Calculated properties

When Al3PBiSb (space group P3m1, no. 156) is calculated with HSE, the volume is 27.0 Å³ per atom. When CaZn4O5 (space group C2/m, no. 12) is calculated with GGA-PBEsol, the elastic Debye temperature is 494.5 K. We ran GGA-PBEsol on ordered ZnS0.75Te0.25 (space group I-42m, no. 121) and found that its static dielectric constant is 10.0. When Ba8NiPt3 (space group R-3m, no. 166) is calculated with HSE, the theoretical band gap is 0.00 eV. When Ta6V2CrCo3 (space group Immm) is calculated with r²SCAN (remark: doubtful), the magnetic moment is 0.11 μB per atom. When disilicon dinitride oxide (space group Cmc2_1, no. 36) (uniaxial [001] strain of -0.5%) is calculated with GGA-PBEsol, the lowest optical phonon at the zone centre (negative if imaginary) is 179.9 cm⁻¹, the mean lattice thermal conductivity at 300 K is 76.56 W/(m K) and the mean lattice thermal conductivity at 300 K with a single isotope of each element is 77.72 W/(m K). We ran r²SCAN on SrMgZn2F8 (space group Cmmm) and found that its lattice constant a is 6.692 Å, its lattice constant b is 7.031 Å, its lattice constant c is 6.648 Å, its density is 4.190 g/cm³, its mean distance to the nearest neighbour is 2.046 Å and its shortest distance from Zn to its first shell of neighbours is 1.967 Å. When InAl4NAs4 (space group Imm2, no. 44) is calculated with GGA-PBEsol, the electron effective mass is 0.08 electron masses. When CaAs2O6 (space group P-31m, no. 162) is calculated with DFT-LDA, the theoretical smallest direct gap is 4.240 eV. We ran r²SCAN on rock-salt aluminum nitride and found that its lattice constant a is 4.038 Å, its density is 4.136 g/cm³, its mean distance to the nearest neighbour is 2.019 Å, its shortest distance from N to its first shell of neighbours is 2.019 Å and its longest distance from N to its first shell of neighbours is 2.019 Å. In experiments on it, a = 4.045 Å (rock-salt (B1), X-ray powder diffraction). In experiments on AlN (wurtzite, P63mc), the density is 3.3 g/cm³ (298 K). When HfNbN2 (space group Pmma, no. 51) is calculated with HSE, the formation energy is -1.45 eV per atom. We ran WC on ordered Sc0.5Al0.5N (space group P4/mmm, no. 123) (biaxial ε∥ = +2.4%, (001) plane) and found that its volume is 10.3 Å³ per atom. When La2Si (space group Cmcm) is calculated with DFT-LDA, the density of states within about 0.2 eV of the Fermi level is 1.064 states/eV per atom. We ran GGA-PBEsol on W5Ru (space group Cmmm, no. 65) and found that its phonon-limited resistivity at 300 K is 23.9 μΩ cm. When CaRhNiGa2 (space group I-4m2, no. 119) is calculated with HSE, the lowest optical phonon at the zone centre (negative if imaginary) is 117.0 cm⁻¹. When ordered Mg0.5Cd0.25Zn0.25Te0.25Se0.75 (space group Pmm2, no. 25) is calculated with vdW-DF3-opt1, the electron effective mass is 0.13 electron masses. When indium antimonide (space group Cmcm, no. 63) (biaxial ε∥ = +1.2%, (010) plane) is calculated with r²SCAN-L, the volume is 29.5 Å³ per atom. In the lab, unstrained InSb (F-43m) shows a volume of 33.98 Å³/atom (diffraction). We ran MACE-MPA-0 (machine-learned potential) on ordered Hf1.5Zr0.5NbN3 (space group P-6m2, no. 187) and found that its volume is 11.4 Å³ per atom. When PbSb2SnO6 (space group R3, no. 146) is calculated with WC, the theoretical band gap is 1.84 eV. When CsCa4P2As (space group P4/mmm, no. 123) is calculated with GGA-PBEsol, the hole mass (harmonic mean over directions) is 0.489 m_e, the elastic constant C11 is 56.44 GPa, the elastic constant C12 is 13.30 GPa, the elastic constant C13 is 4.26 GPa and the elastic constant C33 is 23.67 GPa. We ran GGA-PBEsol on TiGeO4 (space group P2_12_12, no. 18) (same cell size and shape as SnGeO4) and found that its theoretical smallest direct gap is 2.006 eV. When ScMn2Si2 (space group I4/mmm) is calculated with DFT-LDA, the density of states within about 0.4 eV of the Fermi level is 0.756 states/eV per atom, the spin polarisation near the Fermi level is 17.15 % and the largest spin moment on one atom is 1.734 μB. When TaTi3Au2 (space group Amm2) is calculated with DFT-LDA (remark: doubtful: it includes the strain energy of another functional's geometry), the formation energy is -0.28 eV per atom. We ran GGA-PBEsol on Na2Ga2O2SSe (space group Pm) (+2% biaxial strain in the (001) plane, other dimensions held) and found that its energy relative to the unstrained cell is 5.127 meV/atom and its mean in-plane stress, positive in tension is 2.070 GPa. We ran GGA-PBEsol on chalcopyrite cadmium tin arsenide (uniaxial [110] strain of +2%) and found that its lowest optical phonon at the zone centre (negative if imaginary) is 40.72 cm⁻¹. When Ta2SiGe (space group P2/m) is calculated with HSE, the transverse speed of sound in a polycrystal is 2.825 km/s and the elastic Debye temperature is 371.0 K. We ran GGA-PBEsol on CdZnSnSe4 (space group I-4, no. 82) (under biaxial strain of +2% in the (001) plane, other dimensions fixed) (remark: without LO-TO splitting) and found that its highest zone-center phonon is 230 cm⁻¹. We ran LDA+U+SOC on LuMo5 (space group P4/mmm, no. 123) (same cell size and shape as LaMo5) and found that its theoretical band gap is 0.00 eV. We ran PET-OMAD-S (machine-learned potential) on CdSe (space group P42/mnm) and found that its volume is 29.6 Å³ per atom. When CdSe (P63mc) is measured, the volume is 28.05 Å³/atom (diffraction). We ran r²SCAN-L on germanium phosphide (space group R3m, no. 160) and found that its density of states within about 0.2 eV of the Fermi level is 0.022 states/eV per atom. When Ga2AlB2N5 (space group Imm2, no. 44) is calculated with r²SCAN+rVV10, the lattice constant a is 2.888 Å, the lattice constant b is 14.43 Å, the lattice constant c is 4.201 Å, the density is 4.894 g/cm³, the mean distance to the nearest neighbour is 1.689 Å and the shortest distance from Al to its first shell of neighbours is 1.869 Å. We ran HSE on HfTaNbAu (space group F-43m, no. 216) and found that its formation energy is -0.04 eV per atom.